formula & symmetry & system & functional & remark & result & measured \\
\hline
Ga2AlSb3 & Imm2 & at 3 GPa & PET-MAD-S 1.6+D3(BJ) (machine-learned potential) & - & frequency of the lowest Γ-point optical mode (negative values denote imaginary frequencies) 53.33 cm^-1 & - \\
YGe & Cmcm & constrained to the ScGe lattice & PBE & - & N(E) within ~0.2 eV of EF 0.480 states/eV per atom & - \\
NbWTe4 & P-6m2 & -2% uniaxial strain parallel to [11-20] & rev-vdW-DF2 & - & N(E) within ~0.2 eV of EF 0.617 states/eV per atom; total energy per atom referenced to zero strain 3.238 meV/atom; uniaxial stress (tension positive) -1.775 GPa & - \\
GaP & P63/mmc & - & GFN1-xTB (tight binding) & doubtful: it relaxed to a cell whose proportions differ from the given one's by over 8% & frequency of the lowest Γ-point optical mode (negative values denote imaginary frequencies) -94.80 cm^-1 & - \\
InB3N3P & Pmm2 & - & LDA & - & calculated E_gap 0.2 eV & - \\
Na2Zn2O3 & P21/c & -3.6% biaxial strain parallel to (100) & r²SCAN & - & longest Zn–X distance (X = first-shell neighbor) 2.006 Å & - \\
Pb6SnS7 & R-3 & -2% uniaxial strain parallel to [11-20] & HSE06 & - & calculated E_gap 0.3 eV & - \\
GaAs (gallium monoarsenide) & R-3m & - & PBE+D3(BJ) & - & V/N 23 Å³/atom & GaAs (F-43m): volume 22.59 Å³/atom (diffraction) \\
LiO4I & I41/a & - & PBEsol & - & calculated smallest valence-to-conduction band gap at the same k-point 2.247 eV & - \\
AgFe4V3O12 & C2/m & - & PBE+U & - & V/N 11 Å³/atom & - \\
PbClI & F-43m & - & GW (G0W0 from PBE) & - & calculated E_gap 3.2 eV & - \\
RuNiAl2 & P4/mmm & - & PBEsol & - & DOS at the Fermi level 0.349 states/eV per atom; mean carrier speed at the Fermi energy 5.377 10⁵ m/s & - \\